DFT results

| Crystal | Space group | System | experiment | Functional | Result |
|---|---|---|---|---|---|
| Ba3MgGeN4 | #52 | - | - | HSE06, on the structure from r²SCAN, of the electrons alone, at long wavelengths | HSE06 birefringence 0.034; n_HSE06 2.377 |
| MoAlSi | P3212 | - | - | r²SCAN | theoretical density 5.90 g cm⁻³; formation energy ΔEcp relative to the most competing phases 17 meV/atom; cohesive energy per atom 5.03 eV/atom; electronic DOS g(EF) 0.54 per eV per atom |
| pyrite-type RuTe2 | - | - | volume 21.75 Å³/atom (diffraction) | r²SCAN, at 300 K with vibrations | equilibrium volume at 300 K (r2SCAN + phonons) 22.45 Å3/atom |
| Sc3AlB | #221 | - | - | r²SCAN | heat of formation -0.34 eV/atom |
| L10 NiZn | - | spin-orbit: if heavy | - | phonons alone in r²SCAN, at 300 K | phonon-limited electrical resistivity at 300 K (r2SCAN, including any spin-orbit correction) 3.73 μΩ cm; conduction-electron mean free path at 300 K calculated with r2SCAN plus any correction for spin-orbit interaction 28.6 nm |
| LuCoH3 | Cmcm | - | - | r²SCAN | G-modulus 79 GPa; tensile modulus 193 GPa |
| Ta9C5 | #166 | (02-21) surface | - | GGA-PBEsol | surface energy 3.26 J m-2 |
| Cu3PSe3S | #8 | - | - | r²SCAN | G-modulus 32 GPa; tensile modulus 83 GPa |
| Hf5MoN6 | C2/m | - | - | r²SCAN | heat of formation -1.64 eV/atom |
| Ga2Sn2Ge | #82 | - | - | r²SCAN+rVV10 | volume 27.3 Å3/atom |
| CsBaP | #194 | - | - | r²SCAN+rVV10 | volume 33.8 Å3/atom |
| NaPt2S3 | #164 | - | - | optB86b-vdW | total magnetic moment per atom 0.00 μB/atom |
| LuIrSe2S | #62 | - | - | HSE06+D3 | heat of formation -1.33 eV/atom |
| ScW4C5 | #194 | (10-12) surface | - | r²SCAN | WF 4.89 eV |
| Cu37Ga9Si6 | #143 | - | - | r²SCAN, from the optical spectrum | free-carrier plasma energy 4.90 eV |
| FeRh15O24 | #7 | - | - | r²SCAN+U | total magnetic moment per atom 0.00 μB/atom |
| TlAlO3 | #194 | temperature: 300, bands: hse06, carriers: electrons, doping: 19 | - | phonons at Γ and the response to a field (r²SCAN) | zero-frequency dielectric constant ε(0) given to AMSET 11.8; effective POP energy 68 meV |
| Cs2LuGaO4 | #1 | - | - | r²SCANh | static εr 11.4 |
| AgSbTe3 | #166 | - | - | r²SCAN+rVV10 | G-modulus 16 GPa; tensile modulus 42 GPa |
| CaW4C4 | #87 | (120) surface | - | GGA-PBEsol | surface energy 2.29 J m-2 |
| CaLaSe2 | R-3m | - | - | r²SCAN | heat of formation -2.24 eV/atom |
| In15AlO24 | #41 | - | - | r²SCAN | volume 13.0 Å3/atom |
| LiZr2RhIrCuSn2 | R3m | - | - | r²SCAN+rVV10 | G-modulus 50 GPa; tensile modulus 135 GPa |
| HfPd2Ag3 | P4/mmm | - | - | GGA-PBEsol | bulk modulus 150 GPa |
| Li2BiSbS4 | R-3m | - | - | r²SCAN+rVV10 | heat of formation -0.81 eV/atom |
| Ag2Cd2GaAsSe6 | #8 | - | - | at 0 K, r²SCAN | maximum rij^S 12.09 pm/V; max. n³r^S 265.4 pm/V; maximum clamped electro-optic figure of merit n³r/ε (ε along the field) 22.53 pm/V |
| ZnAs2 | P21/c | - | - | derived from AMSET without the carriers' screening of phonons (r²SCAN's bands fitted to HSE06's, with spin-orbit coupling), and from the phonons' Boltzmann equation (r²SCAN) | maximum n-type thermoelectric figure of merit at 600 K (κL scaled from 300 K) 0.16 |
| CuZnVO4 | #74 | - | - | r²SCAN+U | volume 10.5 Å3/atom |
| PbBiTe4 | #166 | temperature: 600, bands: hse06, carriers: holes, doping: 19 | - | AMSET without the carriers' screening of phonons (r²SCAN's bands fitted to HSE06's, with spin-orbit coupling) | Seebeck coefficient calculated with AMSET at 600 K and a hole concentration of 10¹⁹ cm⁻³ 105 μV K⁻¹; maximum p-type power factor at 600 K from AMSET 5.9 μW/(cm K²); maximum p-type power factor along the best axis at 600 K from AMSET 7.4 μW/(cm K²); p-type power factor anisotropy at 600 K (AMSET, best-axis peak over worst-axis value at the same doping) 2.7; peak p-type ZT at 600 K with an assumed lattice thermal conductivity 0.23 |
| LiCuO2 | I41/amd | - | - | r²SCAN+U+rVV10 | heat of formation -1.23 eV/atom |
| ZnNiMn2O6 | #146 | - | - | r²SCAN+U | heat of formation -1.74 eV/atom |
| NbWO4 | Cmmm | - | - | optB86b-vdW | theoretical density 8.22 g cm⁻³; formation energy ΔEcp relative to the most competing phases 89 meV/atom; electronic DOS g(EF) 0.50 per eV per atom |